YAu3 (#59); PBE0; lattice parameter along the a axis 5.019 Å; b 6.190 Å; cell parameter along the c axis 5.116 Å
infinite-layer LaNiO2; PBE+D3 (remark: in its own antiferromagnetic order); magnetic moment per atom 0.00 μB per atom
hausmannite (manganese(II,III) oxide); r2SCAN; elastic constant C33 166 GPa; elastic constant C44 50.2 GPa; elastic constant C66 25.7 GPa
copper diphosphide (#14); HSE06; theoretical lowest direct bandgap 1.61 eV
inverse spinel NiFe2O4 (Imma); r2SCAN+rVV10; B_0 204 GPa [experiment: NiFe2O4 (Fd-3m): bulk modulus 198.2 GPa (single crystal, from measured single-crystal elastic constants)]
NaBaP3O9 (#19); PBEsol; lattice parameter along the a axis 5.794 Å; b 11.084 Å; cell parameter along the c axis 12.309 Å [experiment: a = 5.785, b = 11.055, c = 12.278 Å (diffraction, on the paper's own axes)]
B1 rubidium fluoride, on the r2SCAN structure; HSE06; theoretical band gap E_g 7.64 eV [experiment: band gap 10.3 eV (NaCl structure)]
K3Cr2P3S12 (P21/c), on the r2SCAN+rVV10 structure; PBE0; theoretical band gap E_g 3.84 eV
zincblende silicon carbide; LDA; longitudinal sound speed c_l 12.2 km s⁻¹; transverse sound velocity 7.68 km s⁻¹; Debye temperature (Θ_D) 1150 K [experiment: longitudinal speed of sound 11.2 km/s (cubic), Debye temperature 1200 K (3C); SiC (phase not stated): transverse speed of sound 7.27 km/s (approximate)]
CuHg(SeO3)2 (#14); revPBE+D3; theoretical band gap E_g 0.93 eV
gadolinium hexaboride (#221); HSE06; elastic constant C33 490 GPa; elastic constant C44 54.3 GPa; elastic constant C66 54.3 GPa [experiment: C44 42 GPa (single crystal, 200 K, ultrasonic)]
blythite (Mn5Si3O12); vdW-DF2; magnetic moment per atom 0.15 μB per atom
orthorhombic europium manganite; BLYP; spin magnetic moment μ_S on the europium atom 6.26 μB; spin magnetic moment μ_S on the manganese atom 2.83 μB
bismutocolumbite (bismuth niobate); revPBE+D3; lattice parameter along the a axis 5.735 Å; b 11.644 Å; cell parameter along the c axis 5.019 Å [experiment: a = 5.683, b = 11.717, c = 4.985 Å (diffraction, on the paper's own axes)]
3C-gallium phosphide; r2SCAN; longitudinal sound speed c_l 6.32 km s⁻¹; transverse sound velocity 3.75 km s⁻¹; Debye temperature (Θ_D) 450 K [experiment: longitudinal speed of sound 6.32 km/s (298 K), transverse speed of sound 3.75 km/s, Debye temperature 460 K (cubic)]
body-centered orthorhombic beryllium hydride; rVV10; B_0 26 GPa